DFT results

When PbBi₆O₁₂ (P-1) is calculated with HSE06, the computed E_g is 2.1 eV.
When RhGa3 (Cmcm) is calculated with r2SCAN, the computed E_g is 0.0 eV.
We ran r2SCAN on strontium metatantalate (SrTa₂O₆) (P-31m) and found that its computed E_g is 5.0 eV. In experiments on SrTa2O6 (Pnma), the band gap is 4.4 eV (powder, diffuse-reflection absorption spectroscopy).
We ran HSE06 on LiSm₃SnS₇ (P6₃) (remark: 4f levels left out) and found that its computed E_g is 3.0 eV.
When Ta₂Tc₅Ge₂ (I4/mmm) is calculated with r2SCAN, the computed E_g is 0.0 eV.
We ran DD-r2SCANH on A-type dysprosium sesquioxide (remark: 4f levels left out) and found that its computed E_g is 6.7 eV. Experiment gives Dy2O3 (Ia-3) a band gap of 5.0 eV.
We ran r2SCAN on Sn₂SbO₆ (P4₂/mnm) and found that its computed E_g is 0.0 eV.
We ran HSEsol on Pb4CuSe4I (P3m1) and found that its computed E_g is 0.9 eV.
When Mg₂Pt₃O₈ (P6₃mc) is calculated with HSE06, the computed E_g is 3.0 eV.
We ran r2SCAN+rVV10 on BiRhTe (P2₁3) and found that its computed E_g is 0.2 eV.
When LiVSe₂ (P6₃/mmc) is calculated with HSE06, the computed E_g is 1.5 eV.
We ran HSE06 on Mg4Be16Se17S3 (P-4m2) and found that its computed E_g is 3.1 eV.
We ran HSE06 on Cd₂(CN₂)S (P-4m2) and found that its computed E_g is 2.6 eV.
We ran HSE06 on Al₃₂O₄₇ (P1) and found that its computed E_g is 4.9 eV.
When carborundum (SiC) (Pmn2₁) is calculated with r2SCAN, the computed E_g is 2.6 eV. In experiments on SiC (4H, P63mc), the band gap is 3.1 eV (298 K).
When InSiAsO₆ (P312) is calculated with HSE06, the computed E_g is 4.7 eV.
We ran HSE06 on GeAs₂Te₄ (C2/m) and found that its computed E_g is 0.5 eV.
We ran DD-r2SCANH with spin-orbit coupling on Ba₂Y₂O₅ (C2/m) and found that its computed E_g is 5.4 eV.
We ran HSE06 on CdZnSb₄ (P4₁) and found that its computed E_g is 1.2 eV.
When Ba3Si4P6 (P21/m) is calculated with r2SCAN+rVV10, the computed E_g is 0.6 eV.
When ZnIn2As2I2 (Pmn21) is calculated with HSE06, the computed E_g is 0.9 eV.
We ran HSE06 on BaIn2P2 (P63/mmc) and found that its computed E_g is 0.8 eV.
We ran HSE06 on Sr3Ca2YAlSn5O18 (P21/m) and found that its computed E_g is 4.2 eV.
We ran HSE06 on Na2LiTaNb2O6 (P3m1) and found that its computed E_g is 2.2 eV.